PET-OMAD-S (machine-learned potential) gives wurtzite BN (+1.5% isotropic strain within the (0001) plane) (remark: without LO-TO splitting) a highest-frequency Γ mode without LO–TO splitting of 1099 cm^-1. In the lab, unstrained BN (hexagonal, AA' stacking, P63/mmc) shows a highest zone-centre phonon of 1367 cm⁻¹ (infrared spectroscopy).
DFT-PBE gives HfZrSi2O8 (C222) (-0.5% uniaxial strain along [100]) (remark: without LO-TO splitting) a highest-frequency Γ mode without LO–TO splitting of 868 cm^-1. In the lab, unstrained HfZrSi2O8 (alloy, I41/amd) shows a highest zone-centre phonon of 1014 cm⁻¹ (Raman spectroscopy).
DFT (LDA) predicts that PbSe (Fm-3m) (constrained to the PbS lattice) (remark: without LO-TO splitting) has a highest-frequency Γ mode without LO–TO splitting of 86 cm^-1. In the lab, unstrained PbSe (NaCl type, Fm-3m) shows a zone-centre TO phonon of 44 cm⁻¹ (77 K).
DFT-PBEsol gives AlCoMnNb (F-43m) (-1.5% isotropic strain within the (001) plane) (remark: without LO-TO splitting) a highest-frequency Γ mode without LO–TO splitting of 355 cm^-1.
GFN1-xTB (tight binding) predicts that a sheet of MoS2 (-1.6% biaxial strain in its plane) (remark: without LO-TO splitting) has a highest-frequency Γ mode without LO–TO splitting of 419 cm^-1.
PET-MAD-S 1.6 (machine-learned potential) predicts that In2N5Sc3 (I4/mmm) (+0.5% isotropic strain within the (001) plane) (remark: without LO-TO splitting) has a highest-frequency Γ mode without LO–TO splitting of 626 cm^-1.
PET-OMAD-S (machine-learned potential) gives Mo2Nb (P-3m1) (+2.4% isotropic strain within the (0001) plane) (remark: without LO-TO splitting) a highest-frequency Γ mode without LO–TO splitting of 215 cm^-1.
r2SCAN+D3(BJ) gives Mo3Se8W (P-6m2) (shear strain of +3% between the [0001] and [11-20] directions) (remark: without LO-TO splitting) a highest-frequency Γ mode without LO–TO splitting of 357 cm^-1.
DFT-PBE predicts that CaMgS2 (R-3m) (remark: without LO-TO splitting) has a highest-frequency Γ mode without LO–TO splitting of 307 cm^-1.
DFT (LDA) gives K2TaNbO6 (P4/mmm) (remark: without LO-TO splitting) a highest-frequency Γ mode without LO–TO splitting of 863 cm^-1.
GFN1-xTB (tight binding) gives HfSe8Zr3 (P-3m1) (+1.6% isotropic strain within the (0001) plane) (remark: doubtful: it relaxed to a cell whose proportions differ from the given one's by over 8%; without LO-TO splitting) a highest-frequency Γ mode without LO–TO splitting of 209 cm^-1.
PET-OMat-S (machine-learned potential) predicts that an isolated sheet of Ga2SeTe2 (remark: without LO-TO splitting) has a highest-frequency Γ mode without LO–TO splitting of 163 cm^-1.
PBE+D3(BJ) predicts that MoSe4W (P-6m2) (remark: without LO-TO splitting) has a highest-frequency Γ mode without LO–TO splitting of 349 cm^-1.
DFT-PBE gives Ba2O9SrTi3 (P3m1) (remark: without LO-TO splitting) a highest-frequency Γ mode without LO–TO splitting of 756 cm^-1.
PET-OMAD-S (machine-learned potential) predicts that AlCu (P-6m2) (uniaxially strained by -1.5% along [0001]) (remark: without LO-TO splitting) has a highest-frequency Γ mode without LO–TO splitting of 317 cm^-1.
GFN1-xTB (tight binding) gives As3In4P (P-43m) (uniaxially strained by +1.6% along [111]) (remark: without LO-TO splitting) a highest-frequency Γ mode without LO–TO splitting of 319 cm^-1.
PET-OMat-S (machine-learned potential) gives CuGe2Pt (Pnnm) (remark: without LO-TO splitting) a highest-frequency Γ mode without LO–TO splitting of 259 cm^-1.
DFT-PBEsol gives O9Pb3Sn2Zr (Cm) (constrained to the Pb3ZrTi2O9 lattice) (remark: without LO-TO splitting) a highest-frequency Γ mode without LO–TO splitting of 867 cm^-1.
DFT (LDA) gives InSbSe2Te (R3m) (remark: without LO-TO splitting) a highest-frequency Γ mode without LO–TO splitting of 189 cm^-1.
SevenNet-l3i5 (machine-learned potential) predicts that rhombohedral Sb (R-3m) (-1.5% uniaxial strain along [1-100]) (remark: without LO-TO splitting) has a highest-frequency Γ mode without LO–TO splitting of 151 cm^-1. Measurements on unstrained Sb (R-3m) find a highest zone-centre phonon of 150.8 cm⁻¹ (single crystal, 290 K, femtosecond pump-probe reflectivity).
MACE-MPA-0 (machine-learned potential) gives an isolated sheet of HfSe8Sn2Zr (-1.2% in-plane uniaxial strain perpendicular to the shortest lattice vector) (remark: without LO-TO splitting) a highest-frequency Γ mode without LO–TO splitting of 206 cm^-1.
PBE+D3(BJ) predicts that Mo3S8W (P-6m2) (+2% isotropic strain within the (0001) plane) (remark: without LO-TO splitting) has a highest-frequency Γ mode without LO–TO splitting of 459 cm^-1.
MACE-MPA-0 (machine-learned potential) predicts that O4RhSnSr (I4mm) (remark: without LO-TO splitting) has a highest-frequency Γ mode without LO–TO splitting of 601 cm^-1.
DFT-r2SCAN predicts that Al2GaInN12Sc8 (P-1) (-3% isotropic strain within the (001) plane) (remark: without LO-TO splitting) has a highest-frequency Γ mode without LO–TO splitting of 763 cm^-1.